CsRbSnIBr$_{5}$ (Imm2, No. 44) by PET-OMAD-S (machine-learned potential) → cell volume per atom 36 Å³ per atom
RhNiAs (rhodium nickel arsenide) (P4/nmm, No. 129) by PET-MAD-S 1.6 (machine-learned potential) → cell volume per atom 13 Å³ per atom; vs lab value: volume 13.05 Å³/atom (diffraction)